Calculated properties

| Formula | Space group | System | Functional | Result | expt. |
|---|---|---|---|---|---|
| 4H-silver | P6$_3$/mmc | uniaxial strain ε = -2.4% along [11-20] | PBEsol | mean atomic volume 17 A^3/atom | unstrained Ag (P63/mmc): volume = 18.04 Å³/atom (diffraction) |
| PbCd5Te2S4 | P1 | - | PBEsol | average bond length from Te to its 4 closest atoms 2.841 angstrom | - |
| Te2O2I7Br | P1 | - | BEEF-vdW | electron band mass 0.83 m_0 | - |
| tantalum nitride | P-62m | -0.8% (0001) biaxial strain | r2SCAN | strain along the (0001) plane normal 0.380 % | - |